DFT results

## Ni3Ag (Pm-3m)
TPSS results
mean atomic volume: 12.1 A^3/atom

## Fe2P-type Pd2Ge
MS-B86bl results
mean atomic volume: 14.8 A^3/atom

## niobium (Fddd), under biaxial strain of -0.75% in the (010) plane
PBEsol results
mean atomic volume: 17.7 A^3/atom
lab value: unstrained Nb (Im-3m): volume 17.98 Å³/atom (diffraction)

## ordered Ba2In2.5Ga0.5Si (Imm2)
PBEsol results
mean atomic volume: 31.3 A^3/atom